DFT results

Compound	Space group	Case	expt.	Method	Remark	Result
Os₄GeSi₃	R3	+1.5% (11-20) biaxial strain	-	GGA-PBEsol	-	cell volume per atom 14.0 Å3/atom
Sn₂GeC	P-4m2	-	-	PET-MAD-S 1.6 (machine-learned potential)	-	wavenumber of the lowest-lying optical phonon at the Brillouin zone centre (negative if imaginary) 85.08 cm-1
Li2AuSn	F-43m	on the lattice of Li2AuGe	-	PET-MAD-S 1.6 (machine-learned potential)	-	G_H 37.75 GPa; Hill-averaged Young's modulus 102.3 GPa; C11 136.4 GPa; C12 108.4 GPa; C44 71.45 GPa; ν_VRH 0.355
wurtzite GeC	P63mc	-	-	PET-OMat-S (machine-learned potential)	-	energy difference ΔE with respect to the Cm phase -319.8 meV atom⁻¹
Pb₂HfTiO₆	I4mm	-	-	HSE03	-	calculated direct band gap 3.671 eV
BaHfAl4	F-43m	+2% biaxial strain in the (111) plane	-	DFT-LDA	-	average DOS within approximately ±0.2 eV of the Fermi level 0.729 states/eV per atom
polarite (BiPd)	-	+0.5% [100] uniaxial strain	-	LAK	-	average DOS within approximately ±0.4 eV of the Fermi level 0.443 states/eV per atom
alpha-Mg₃Sb₂	-	-1% (10-10) biaxial strain	-	SevenNet-0+D3(BJ) (machine-learned potential)	-	wavenumber of the lowest-lying optical phonon at the Brillouin zone centre (negative if imaginary) 77.57 cm-1
SrCaRu₂O₆	Imm2	-0.75% [100] uniaxial strain	-	r²SCAN	-	cell volume per atom 11.8 Å3/atom
wurtzite ZnS	-	wurtzite input cell	volume 19.81 Å³/atom (diffraction)	Stillinger-Weber (force field)	-	cell volume per atom 19.7 Å3/atom
Sr₂MgWO₆	I4/m	-1% (001) biaxial strain	unstrained Sr2MgWO6 (I4/m): optical gap 3.6 eV (onset of absorption, approximate)	GGA-PBE	-	calculated E_gap 3.08 eV
B1 PbTe	-	+1% (001) biaxial strain	unstrained PbTe (Fm-3m): volume 29.18 Å³/atom (diffraction)	GGA-PBEsol	-	cell volume per atom 34.1 Å3/atom
InGaPAs	R3m	-	-	SevenNet-0 (machine-learned potential)	-	cell volume per atom 25.1 Å3/atom
rock-salt NbC	Fm-3m	-	-	GGA-PBEsol	-	average DOS within approximately ±0.2 eV of the Fermi level 0.361 states/eV per atom; average v_F 8.169 10⁵ m/s
NiPd	P-3m1	-0.75% [1-100] uniaxial strain	-	MEAM (force field)	-	cell volume per atom 13.1 Å3/atom
Mo₂SSe₃	-	nanosheet, under an in-plane biaxial strain of -1.5%	-	r²SCAN	doubtful	valence band maximum below the vacuum level 5.78 eV
In₅GaN₆	P3m1	-0.5% [0001] uniaxial strain	-	GGA-PBE	-	E_strained − E_unstrained 0.260 meV atom⁻¹; σ (uniaxial, tension positive) -0.963 GPa
Bi₂Sb₂STe₅	Pm	-	-	PBE+D3(BJ)	-	harmonic mean of the directional hole effective masses 0.104 m0
Cs₄SnTeS₃	Imm2	Cm-ordered, unlike-pair fraction 33%	-	PW91	doubtful: it includes the strain energy of another functional's geometry	energy relative to the R3m ordering -3.468 meV atom⁻¹
wurtzite GaP	P63mc	+0.75% biaxial strain in the (0001) plane	unstrained GaP (cubic, F-43m): static permittivity 11.1	GGA-PBEsol	doubtful	static ε_r 12.4
α-Ga₂O₃	R-3c	-	smallest direct gap 5.3 eV (α (corundum))	HSE06@PBE	-	calculated direct band gap 4.139 eV
Ge₂BiSbTe₅	R3m	-	-	r²SCAN+rVV10	-	cell volume per atom 31.1 Å3/atom
BaSrTi₂O₆	P4/mmm	at 12 GPa	-	GGA-PBE	-	ΔV/V -6.126 %
Co₂RuSi	Fm-3m	-	-	GGA-PBE	doubtful	wavenumber of the lowest-lying optical phonon at the Brillouin zone centre (negative if imaginary) 219.8 cm-1